Calculated properties

We ran r2SCAN on the (010) surface of orthorhombic-I HfO2 (15.0 Å film) and found that its theoretical band gap is 4.35 eV. When bulk HfO2 (P21/c) is measured, the band gap is 5.9 eV.